Relaxed structures from a DFT study of Ta on Sc's site in Sc2O3 (Ia-3)

They can include metastable forms and reference structures, such as a clean host or a free molecule. Learned potentials proposed many of the starting structures, and made any amorphous part.

A periodic cell (O48Sc31Ta), relaxed in DD-RSH-CAM with forces of up to 0.15 eV/Å left:
80
Lattice="0 0 -9.8336 0 9.8336 0 9.8336 0 0" pbc="T T T"
Sc 4.901 0.039 -9.829
Sc 7.367 2.112 -9.832
Sc 9.817 4.938 -9.821
Sc 7.407 7.017 -9.806
O 3.546 1.322 -8.973
O 6.272 3.606 -8.895
O 1.388 6.253 -8.881
O 8.502 8.538 -8.875
O 8.88 1.388 -8.554
O 1.343 9.031 -8.561
O 0.928 3.544 -8.549
O 3.607 3.97 -8.455
O 8.509 5.816 -8.468
O 5.84 6.307 -8.531
O 6.205 0.929 -8.444
O 3.88 8.476 -8.405
Sc 4.871 2.419 -7.749
Sc 0.162 7.479 -7.641
Sc 2.086 4.899 -7.386
Sc 7.021 4.889 -7.391
Sc 7.736 9.817 -7.381
Ta 2.681 9.535 -7.171
Sc 9.81 2.468 -7.044
Sc 4.974 7.314 -6.985
O 1.334 0.913 -6.381
O 8.515 3.938 -6.305
O 3.602 5.87 -6.313
O 6.24 8.871 -6.291
O 3.906 1.233 -6.24
O 5.818 3.485 -6.209
O 0.855 6.161 -6.222
O 8.866 8.432 -6.197
O 8.484 1.272 -5.868
O 1.375 3.561 -5.869
O 6.303 6.178 -5.852
O 3.662 8.53 -5.759
Sc 2.344 7.066 -5.054
Sc 4.995 0.012 -4.879
Sc 2.47 2.1 -4.905
Sc 7.371 2.796 -4.924
Sc 4.892 4.915 -4.906
Sc 9.823 4.872 -4.905
Sc 7.391 7.708 -4.904
Sc 0.026 9.761 -4.94
O 6.33 1.292 -3.954
O 3.526 3.604 -3.987
O 8.447 6.189 -3.967
O 1.395 8.538 -3.933
O 0.96 1.375 -3.668
O 8.87 3.508 -3.622
O 1.286 5.857 -3.563
O 3.991 6.288 -3.619
O 5.883 8.447 -3.602
O 3.648 0.943 -3.526
O 6.205 3.968 -3.539
O 8.554 8.874 -3.535
Sc 4.922 2.468 -2.799
Sc 0.007 7.352 -2.811
Sc 2.114 0.004 -2.463
Sc 2.808 4.939 -2.487
Sc 7.718 4.909 -2.452
Sc 7.031 9.815 -2.436
Sc 0.001 2.471 -2.119
Sc 4.922 7.358 -2.104
O 8.528 0.954 -1.4
O 1.288 3.989 -1.399
O 6.215 5.854 -1.367
O 3.625 8.888 -1.352
O 5.855 1.377 -1.289
O 3.976 3.554 -1.313
O 8.889 6.3 -1.298
O 0.942 8.445 -1.302
O 1.365 1.308 -0.986
O 8.448 3.62 -0.945
O 3.529 6.22 -0.941
O 6.296 8.536 -0.914
Sc 9.807 0.019 -0.048
Sc 2.454 2.813 -0.018
Sc 4.907 4.911 -0.001
Sc 2.441 7.725 -0.049
